DFT results

V(O) (q = 0) (site 2 of 3) in TiSi₃O₈ (C2/m) (36-atom simulation cell) was studied in DFT-PBE, where its theoretical largest eigenvalue gap in the neighborhood of the Fermi level equals 0.849 eV and its theoretical ε(lowest unoccupied) − ε(highest occupied) equals 0.738 eV.

Al₅PAs₄ (Cm) was studied in PBE+D3(BJ), where its theoretical largest eigenvalue gap in the neighborhood of the Fermi level equals 1.470 eV and its theoretical ε(lowest unoccupied) − ε(highest occupied) equals 1.470 eV.

Si(Ge) (q = 0) (site 2 of 4) in Si₈CGe₇ (P1) (32-atom simulation cell) was studied in mBJ, where its theoretical largest eigenvalue gap in the neighborhood of the Fermi level equals 0.989 eV and its theoretical ε(lowest unoccupied) − ε(highest occupied) equals 0.989 eV.

Within DFT-r2SCAN, Ga(Ge) (next to 3 S) in SnGeSSe (Pm) (1/8 substitution) is found to have a theoretical largest eigenvalue gap in the neighborhood of the Fermi level of 0.627 eV and a theoretical ε(lowest unoccupied) − ε(highest occupied) of 0.000 eV.

A neutral As-on-Ga antisite in Ga4As3P (P-43m) (32-atom cell) was studied in DFT-PBEsol, where its theoretical largest eigenvalue gap in the neighborhood of the Fermi level equals 0.288 eV and its theoretical ε(lowest unoccupied) − ε(highest occupied) equals 0.288 eV. Experiment gives Ga4As3P (alloy, F-43m) a band gap of 1.72 eV (film, photoluminescence).

Within HSEsol, V(Ga) (q = 0) in In₃GaN₄ (P4̄3m) (32-atom simulation cell) is found to have a theoretical largest eigenvalue gap in the neighborhood of the Fermi level of 0.364 eV, a theoretical ε(lowest unoccupied) − ε(highest occupied) of 0.364 eV, a net spin magnetisation per cell of 3 Bohr magnetons and a largest local spin magnetic moment μ_spin of 0.574 Bohr magnetons.

Within DFT-PBEsol, V(Al) (q = 0) (next to 1 As and 3 P) in Al₂GaPAs₂ (P3m1) (24-atom simulation cell) is found to have a theoretical largest eigenvalue gap in the neighborhood of the Fermi level of 1.176 eV and a theoretical ε(lowest unoccupied) − ε(highest occupied) of 0.000 eV.

AlInO₃ (P6₃/mmc) was studied in HSE03, where its theoretical largest eigenvalue gap in the neighborhood of the Fermi level equals 3.513 eV and its theoretical ε(lowest unoccupied) − ε(highest occupied) equals 3.513 eV.